First-principles data

Task: estimate the r2SCAN meta-GGA result for W2TeO9 (P4/mmm, no. 123).
Answer: D_calc 6.504 g cm⁻³, avg. NN distance rNN 1.892 angstrom, a 3.791 angstrom, lattice parameter c 11.36 angstrom and mean distance d_avg of the 6 nearest atoms from the Te site 1.890 angstrom

Task: estimate the GW (G₀W₀@PBE) result for open-framework Si (Si24) (Cmcm) (-2.25% biaxial strain in the (001) plane).
Answer: computed energy gap 0.92 eV
As measured, unstrained Si (Cmcm) has a band gap of 1.29 eV (powder, optical absorption edge).